GGA-PBEsol predicts that rock salt thorium(IV) carbide has an energy of formation of -0.26 eV per atom. In the lab, it shows a formation enthalpy of -123.8 kJ/mol (298 K, standard enthalpy of formation). PBEsol-1/2 gives Ag8SnSe6 [Pmn21] (on the r2SCAN structure) (remark: it relaxed far from the starting structure) a calculated least direct gap of 0.99 eV. In experiments on it, the band gap is 0.8 eV (powder, optical absorption). LAK gives YbAl2 [Fd-3m] an energy of formation of -0.49 eV per atom. optB88-vdW predicts that 2H-stannic sulfide [P-3m1, No. 164] has a volume of 23.5 Å³ per atom.